First-principles data

GeBiSbTe4 [C2/m]
functional: r²SCAN+rVV10
calculated smallest direct gap: 0.506 eV
observed: GeBiSbTe4 (trigonal, R-3m): band gap 0.2 eV

PdNiGeSi [P2_1], (001)-oriented surface, thickness t = 16.7 Å
functional: r²SCAN+rVV10
remark: doubtful: it includes the strain energy of another functional's geometry
surface energy: 1.18 J/m²

HfZr2TiO8 [I-4], neutral Zr self-interstitial, 24-atom cell, chemical potentials of the pure elements
functional: DFT-PBE
defect formation energy: 2.28 eV

Mg2VBr6 [P-31m], Cd substituting for Mg, 1 in 6
functional: DFT-PBEsol
net spin moment of the cell: 9.001 μB
largest spin moment on one atom: 2.577 μB

Mg3Zn2O5 [Immm], (010)-oriented surface, thickness t = 4.2 Å
functional: MACE-MPA-0 (machine-learned potential)
surface energy: 0.71 J/m²

strontium tellurite (SrTeO3) [P2_1/m]
functional: DFT-PBEsol
volume: 16.2 Å³ per atom
observed: SrTeO3 (C2): volume 17.89 Å³/atom (295 K, diffraction)

manganese monoboride (MnB), (001)-oriented film, around 8 angstroms thick, outermost manganese swapped out for iron
functional: DFT-PBE
net moment: 0.89 μB per atom

YSc2N3 [P4/mmm]
functional: r²SCAN+rVV10
calculated widest gap near the Fermi level: 0.353 eV
calculated gap between filled and empty levels: 0.353 eV

Nb3Al8 [C2/m]
functional: DFT-PBE
lattice constant a: 9.517 Å
lattice constant b: 3.829 Å
lattice constant c: 10.04 Å
density: 4.608 g/cm³
mean distance to the nearest neighbour: 2.723 Å
β of the conventional cell: 102.9 °

Fe6Co5Ni [Pmmm], Zn substituting for Co (site 3 of 3), 20% Zn doping
functional: DFT-PBE
density of states within about 0.4 eV of the Fermi level: 0.920 states/eV per atom
spin polarisation near the Fermi level: -64.05 %
net spin moment of the cell: 23.89 μB
largest spin moment on one atom: 2.784 μB

Hf5ZrN8 [I-4]
functional: DFT-PBE
energy of formation: -1.68 eV per atom

wolframite-type magnesium tungstate, (001)-oriented surface, thickness t = 5.0 Å
functional: DFT-PBEsol
ionization potential: 7.63 eV